First-principles data

Hf5S6Te4 [P3m1]
functional: rev-vdW-DF2
V/N: 25.1 Å³ per atom

B2 AlPd, -1% uniaxial strain along [111]
functional: rMS-RPBEl
V/N: 14.2 Å³ per atom

V3GaC [Cmcm]
functional: TM
remark: doubtful: the cell isn't fully relaxed
V/N: 12.0 Å³ per atom

ordered ZnS0.2Te0.8 [I-4]
functional: SevenNet-0 (machine-learned potential)
V/N: 27.5 Å³ per atom

Ta2LaGe2 [I4/mmm], +1.5% biaxial strain in the (100) plane
functional: r2SCAN meta-GGA
V/N: 20.9 Å³ per atom

SnPb5S3TeSe2 [Cm]
functional: DFT (PBEsol)
V/N: 27.4 Å³ per atom

monoclinic ZrO2 [P2_1/c], -3% uniaxial strain along [001]
functional: DFT (PBEsol)
V/N: 11.4 Å³ per atom
experiment: unstrained ZrO2 (P21/c): volume 11.70 Å³/atom (diffraction)

ZnLiNaTe2 [P3m1]
functional: PET-OMAD-S (machine-learned potential)
V/N: 25.7 Å³ per atom

HgTe [F-43m], -1% biaxial strain in the (110) plane
functional: r²SCAN-L
V/N: 36.1 Å³ per atom
experiment: unstrained HgTe (F-43m): volume 34.01 Å³/atom (diffraction)

Zr3S3Se2Te [P3m1], -0.8% biaxial strain in the (0001) plane
functional: r²SCAN+D3(BJ)
V/N: 24.6 Å³ per atom

SnCu6 [R-3m], +0.75% biaxial strain in the (10-10) plane
functional: GFN1-xTB (tight binding)
V/N: 14.1 Å³ per atom

ZrMn2Pd9 [P4/mmm], +2.4% uniaxial strain along [100]
functional: PET-OMat-S (machine-learned potential)
V/N: 15.6 Å³ per atom

Au2V [C2/m]
functional: r2SCAN meta-GGA
V/N: 16.1 Å³ per atom
experiment: Au2V (Cmcm): volume 15.93 Å³/atom (diffraction)

ZrP2O6H2 [P-3m1], -0.8% biaxial strain in the (0001) plane
functional: r²SCAN+D3(BJ)
V/N: 12.3 Å³ per atom
experiment: unstrained ZrP2O6H2 (P-3m1): volume 12.89 Å³/atom (diffraction)

UCo2Ni2In [Imm2]
functional: MACE-MPA-0 (machine-learned potential)
V/N: 14.5 Å³ per atom

Ga2B4As3Sb3 [P3m1]
functional: r2SCAN meta-GGA
V/N: 18.9 Å³ per atom

C6H16Cu2N2O12 [P-1], at 0.5 GPa
functional: rev-vdW-DF2
V/N: 9.0 Å³ per atom
experiment: C6H16Cu2N2O12 (P-1) at ambient pressure: volume 9.22 Å³/atom (293 K, diffraction)

NiAlNa2O4 [P2/m], at 2 GPa
functional: DFT (PBEsol)
remark: not the ground state
V/N: 9.5 Å³ per atom

AuBaP [P-6m2], +0.5% uniaxial strain along [0001]
functional: r2SCAN meta-GGA
V/N: 25.8 Å³ per atom

CoRuSi4 [R-3m], at 15 GPa
functional: r2SCAN meta-GGA
V/N: 12.8 Å³ per atom

Bi2OS2 [P2_1/c]
functional: r2SCAN meta-GGA
V/N: 22.0 Å³ per atom

PbSi3CGe3 [P3m1]
functional: r2SCAN meta-GGA
V/N: 20.6 Å³ per atom

Cr3Mo2C2 [C2/m]
functional: DFT (PBEsol)
V/N: 10.3 Å³ per atom

Ni2PdPtFe4 [Cmmm], at 10 GPa
functional: DFT (PBEsol)
V/N: 11.6 Å³ per atom